AlSiP3 (Pnma): calculated and measured properties

### Volume
| source | value | notes |
|---|---|---|
| expt. | 17.61 Å³/atom | diffraction |
| PET-OMAD-S (machine-learned potential) | 17.48 Å³/atom | calculated |
| HSE06 hybrid DFT | 17.63 Å³/atom | calculated |
| r2SCAN meta-GGA | 17.79 Å³/atom | calculated |
| DFT (PBE) | 17.97 Å³/atom | calculated |
| r2SCAN+rVV10 | 17.66 Å³/atom | calculated |
| SOGGA | 17.25 Å³/atom | calculated |
| r2SCANh | 17.7 Å³/atom | calculated |
| MACE-MPA-0 (machine-learned potential) | 18.17 Å³/atom | calculated |
| DFT (PBEsol) | 17.48 Å³/atom | calculated |